First-principles data

Within PET-OMat-S (machine-learned potential), MgRh5 (R32) is found to have a bulk modulus of 188 GPa. Within HSE06, wurtzite cadmium telluride ((11-20) biaxial strain, ε = +1%) is found to have a strain normal to the (11-20) plane of -0.926 %. Within HSE06, TaLaCa<sub>2</sub>O<sub>6</sub> (R-3) (pressurized to 5 GPa) is found to have a calculated smallest direct gap of 5.598 eV. Ga2Al2BAs5 (R3m) (+1% biaxial strain in the (10-10) plane) was studied in r2SCAN+rVV10, where its volume equals 21.2 Å³ per atom. Within r²SCAN, Nb6AlIn2C3 (Cm) is found to have a mean distance from In to its 12 nearest neighbours of 3.068 Å and a mean distance from Al to its 12 nearest neighbours of 3.062 Å. MgCa<sub>2</sub>SbAs (Cmc2<sub>1</sub>) was studied in r²SCAN (remark: without LO-TO splitting), where its highest zone-center phonon frequency equals 297 cm⁻¹. Ca<sub>2</sub>SrBaSb<sub>2</sub>O (I4mm) (-3.6% (001) biaxial strain, out-of-plane dimension fixed) was studied in HSE06, where its calculated smallest direct gap equals 1.006 eV, its energy relative to the unstrained cell equals 31.58 meV/atom and its mean in-plane stress, positive in tension equals -5.257 GPa. Within r²SCAN, ScTiCo4 (F-43m) (on the lattice of ScHfCo4) (remark: doubtful) is found to have a net magnetic moment of 0.66 μB per atom. Ti2WNbC4 (P4mm, no. 99) was studied in PBEsol (remark: without LO-TO splitting), where its highest zone-center phonon frequency equals 676 cm⁻¹. Zn<sub>2</sub>PdY<sub>3</sub> (P-3m1) was studied in PET-OMAD-S (machine-learned potential), where its elastic constant C44 equals 28.73 GPa, its Poisson's ratio (Hill average) equals 0.317, its longitudinal speed of sound in a polycrystal equals 4.160 km/s, its transverse speed of sound in a polycrystal equals 2.152 km/s and its elastic Debye temperature equals 258.4 K. Within PBEsol, cubic double perovskite strontium aluminum niobate ((001) biaxial strain, ε = +1%) is found to have a volume of 11.9 Å³ per atom. ZnCoTi (Cmcm) was studied in HSE06, where its density of states within about 0.2 eV of the Fermi level equals 0.402 states/eV per atom, its shear modulus (Hill average) equals 64.73 GPa, its Young's modulus (Hill average) equals 171.7 GPa, its Poisson's ratio (Hill average) equals 0.326, its longitudinal speed of sound in a polycrystal equals 5.901 km/s and its transverse speed of sound in a polycrystal equals 2.998 km/s. RuAgGaAl (F-43m) was studied in HSE03, where its density of states within about 0.2 eV of the Fermi level equals 0.405 states/eV per atom and its mean Fermi velocity equals 7.388 10⁵ m/s. MoGeO2 (C2/m) (-3% biaxial strain in the (010) plane) was studied in r²SCAN, where its lattice constant a equals 4.705 Å, its lattice constant b equals 2.853 Å, its lattice constant c equals 6.895 Å, its density equals 7.391 g/cm³, its mean distance to the nearest neighbour equals 2.039 Å and its shortest distance from Mo to its first shell of neighbours equals 2.084 Å. TiGe (Pnma) (lattice fixed to that of ZrGe) was studied in PBEsol, where its lowest optical phonon at the zone centre (negative if imaginary) equals 78.06 cm⁻¹. CaPdAlGe (R3m) was studied in r2SCAN+D3(BJ)-ATM, where its volume equals 20.5 Å³ per atom. Within PBEsol, ZnNiLa (P4/nmm) is found to have a density of states within about 0.2 eV of the Fermi level of 0.728 states/eV per atom, a Drude plasma energy (mean over directions) of 4.569 eV, a Drude plasma energy (in the basal plane) of 5.207 eV, a Drude plasma energy (along c) of 2.902 eV, a resistivity times mean free path, ρλ (mean over directions) of 11.63 10⁻¹⁶ Ω m² and a resistivity times mean free path, ρλ (in the basal plane) of 9.083 10⁻¹⁶ Ω m². Sn<sub>2</sub>ZnTb (P4/nmm) was studied in r²SCAN, where its volume equals 23.3 Å³ per atom. Within TM, PtHfS<sub>3</sub>Se (Cm) is found to have a mean electron effective mass of 0.46 electron masses. Within HSE06+D3, AgNCO (P2<sub>1</sub>/m) ((001) biaxial strain, ε = +2%) is found to have a volume of 16.3 Å³ per atom. Experimentally, unstrained AgNCO (P21/m) has a volume of 14.89 Å³/atom (diffraction). Within GFN1-xTB (tight binding), wurtzite silicon carbide is found to have a volume of 11.3 Å³ per atom. In the lab, SiC (P63mc) shows a volume of 10.34 Å³/atom (diffraction). Within PET-OMat-S (machine-learned potential), Sr2MnCdO2Se2 (Cm) is found to have a shear modulus (Hill average) of 22.24 GPa, a Young's modulus (Hill average) of 58.31 GPa, a highest zone-centre vibration of the computed cell of 546.3 cm⁻¹, a Poisson's ratio (Hill average) of 0.311, a longitudinal speed of sound in a polycrystal of 4.123 km/s and a transverse speed of sound in a polycrystal of 2.160 km/s. Within PBEsol, Ag4Pb2S2Te3Se (P1) is found to have a formation energy of -0.03 eV per atom. ZnPt<sub>3</sub>CaSr (R3m) (+1.5% [1-100] uniaxial strain) was studied in r2SCAN+SOC, where its calculated band gap equals 0.00 eV.